r2SCAN meta-GGA run on Hf2Nb3C2N3 (R3m), at 6 GPa finished: cell parameter a = 3.165 Å, crystallographic density D_x = 10.46 g/cm³, mean nearest-neighbor separation = 2.199 Å, average distance from the Hf site to its 6 nearest neighbors = 2.218 Å
HSE06@PBE run on CdZn2S3 (P3m1), -1.2% uniaxial strain along [1-100] finished: computed band gap = 2.41 eV
vdW-DF-cx run on layered LCO, +1.5% uniaxial strain along [0001], other dimensions held finished: lowest zone-center optical phonon frequency (negative if imaginary) = 269.7 cm-1
DFT (PBE) run on Ru3Co2Ni (P4/mmm) finished: net magnetic moment μ = 0.61 μB per atom
HSE03 run on Cd3BN3 (P4/mmm) finished: computed band gap = 0.00 eV
AM05 run on MoNiCuAl (Pmmm), +1% biaxial strain in the (001) plane, other dimensions held finished: near-Fermi-level density of states (DOS, window half-width ≈ 0.2 eV) = 1.072 states/eV per atom, Fermi-surface average of v_F = 2.495 10⁵ m/s
optB88-vdW run on Hf4ZrC4O (R3m), -0.8% uniaxial strain along [1-100] finished: near-Fermi-level density of states (DOS, window half-width ≈ 0.2 eV) = 0.273 states/eV per atom
LAK run on LiTaF3 (P63/mmc) finished: computed band gap = 0.00 eV
PET-OMAD-S (machine-learned potential) run on ordered CdS0.875Se0.125 (P3m1) finished: mean atomic volume = 25.1 A^3/atom
optB86b-vdW run on AgMg2GaSe4 (Pmn21), +3.6% biaxial strain in the (010) plane, other dimensions held finished: computed band gap = 1.20 eV
SevenNet-0 (machine-learned potential) run on HfTaC2 (R-3m) finished: mean atomic volume = 11.9 A^3/atom
PET-OMat-S (machine-learned potential) run on MnCoC2O6 (R-3) finished: lowest zone-center optical phonon frequency (negative if imaginary) = 169.0 cm-1
DFT (PBEsol) run on ordered GeZr0.5Ti0.5O3 (Pmm2) finished: formation energy from the elements = -2.26 eV per atom
EAM (force field) run on ordered W0.5Mo0.5 (Pmm2), +2.4% uniaxial strain along [010] finished: strain energy E_s = 9.963 meV per atom, longitudinal stress in uniaxial tension (+) or compression (−) = 8.426 GPa
DFT (PBEsol) run on AuAg (P6_3/mmc) finished: computed band gap = 0.00 eV
MACE-MPA-0 (machine-learned potential) run on MgAl2N2 (R-3m) finished: lowest zone-center optical phonon frequency (negative if imaginary) = 146.5 cm-1
PBE+D3(BJ) run on ReSSe (P6_3mc) finished: elastic tensor component C33 = 66.98 GPa, elastic tensor component C44 = 21.22 GPa
DFT (PBE) run on LaYAl2O6 (I-42m), +2.4% biaxial strain in the (001) plane finished: electron band mass = 0.69 m_0
PET-OMat-S (machine-learned potential) run on ordered Si0.5Ge0.5 (P-6m2), -1.5% biaxial strain in the (10-10) plane, other dimensions held (remark: without LO-TO splitting) finished: maximum zone-center phonon frequency (no LO-TO splitting) = 467 cm-1 [expt.: Si0.5Ge0.5 (diamond-type random alloy, Fd-3m): highest zone-centre phonon = 490 cm⁻¹ (film, 300 K, Raman scattering)]
PBE+D3(BJ) run on SbVS4 (P6_3/mmc) finished: net magnetic moment μ = 0.15 μB per atom
HSEsol run on ZrPtSe2Te2, freestanding sheet (remark: doubtful: the step to a band edge, which was taken from another method's bands, may not hold here) finished: computed band gap = 0.25 eV
SevenNet-l3i5 (machine-learned potential) run on Sc2MgO4 (R3m) finished: lowest zone-center optical phonon frequency (negative if imaginary) = 98.81 cm-1
DFT (PBE) run on GaP (gallium(III) phosphide), -3% biaxial strain in the (001) plane, other dimensions held finished: computed band gap = 1.39 eV [expt.: GaP (F-43m): band gap = 2.3 eV (p-type)]
PBE+rVV10L run on Ni3Al4 (C2/m), +1% uniaxial strain along [010] finished: near-Fermi-level density of states (DOS, window half-width ≈ 0.2 eV) = 0.500 states/eV per atom
r2SCAN meta-GGA run on TiTaAl2 (C2/m), -0.75% uniaxial strain along [010] finished: near-Fermi-level density of states (DOS, window half-width ≈ 0.4 eV) = 0.568 states/eV per atom
DFT-LDA run on MoTe2, sheet finished: electron band mass = 0.55 m_0
HSE06@PBE run on MgCd3Zn2S6 (P3m1), -0.75% uniaxial strain along [1-100] finished: computed band gap = 2.25 eV
r2SCAN meta-GGA run on Na2HPO4 (disodium phosphate) (P2_1), +1% uniaxial strain along [010] finished: longest Na–neighbour distance in the first coordination sphere = 2.774 Å
DFT (PBEsol) run on K2HgZnAs2 (P-6m2) finished: cell parameter a = 4.382 Å, unit-cell parameter c = 10.06 Å, crystallographic density D_x = 4.904 g/cm³, mean nearest-neighbor separation = 2.868 Å
PET-OMAD-S (machine-learned potential) run on TlGaSSe (P3m1) (remark: doubtful: it includes the strain energy of another functional's geometry) finished: formation energy from the elements = -0.33 eV per atom
DFT (PBE) run on SrTiO3 (STO) (P4mm) finished: mean atomic volume = 12.3 A^3/atom [expt.: SrTiO3 (Pm-3m): volume = 11.91 Å³/atom (diffraction)]
GFN1-xTB (tight binding) run on Ga3AlP4 (Cm), +3% biaxial strain in the (001) plane finished: strain energy E_s = 14.84 meV per atom, mean in-plane stress (negative in compression) = 3.441 GPa